First-principles data

formula  symmetry  case  measured  method  VRH Poisson's ratio  polycrystalline longitudinal elastic wave velocity vl [km s⁻¹]  speed of sound (shear waves, polycrystal) [km s⁻¹]  Debye temperature from elastic constants [K]
HfN₂W  No. 187  -  -  GGA-PBEsol  0.231  6.318  3.737  557.8
fcc La  Fm-3m  -  Poisson's ratio = 0.28 (fcc, polycrystal, derived from measured elastic moduli), Debye temperature = 142 K (β, fcc); La (P63/mmc): longitudinal speed of sound = 2.8 km/s, transverse speed of sound = 1.486 km/s (293 K)  PET-OMAD-S (machine-learned potential)  0.472  2.094  0.486  51.11
zinc-blende SeZn  -  P = 2 GPa  SeZn (F-43m) at ambient pressure: longitudinal speed of sound = 4.58 km/s, transverse speed of sound = 2.46 km/s, Debye temperature = 278.5 K (from elastic constants, ultrasonic elastic constants at low temperature); SeZn (sphalerite, F-43m) at ambient pressure: Poisson's ratio = 0.28 (CVD material)  GGA-PBEsol  0.331  4.522  2.275  272.4
B1 HK  -  -  -  PET-OMAD-S (machine-learned potential)  0.195  4.338  2.670  312.9